Within r²SCAN, K4OBr2 in I4/mmm is found to have a volume of 31.2 Å³/atom. In the lab, it shows a volume of 31.25 Å³/atom (diffraction).
MnNa₂NiO₄ in P2/c was studied in r2SCAN+U, where its calculated least direct gap equals 2.19 eV.
calcite-type BGaO₃ was studied in DD-RSH-CAM with spin-orbit coupling, where its calculated excess of the least direct gap over the band gap by DD-RSH-CAM equals 0.00 eV.
Within r²SCAN, MgCdSn in F-43m is found to have a formation energy of -0.05 eV/atom.
Within r²SCAN, Ag₄Si₂Sr in Cmmm is found to have a net magnetic moment of 0.00 μB/atom.
Within r²SCAN, AsCrO₄ in Cmcm is found to have a formation energy of -1.77 eV/atom. In the lab, AsCrO4 (phase not stated) shows a formation enthalpy of -1062.1 kJ/mol (298.15 K).
Within r²SCAN, RuSe₂ in P2₁/m is found to have a volume of 21.5 Å³/atom. In the lab, RuSe2 (Pa-3) shows a volume of 17.41 Å³/atom (diffraction).
Within r2SCAN+rVV10, TlPbF3 in R3c is found to have a shear modulus of 5 GPa and a Young's modulus of 13 GPa.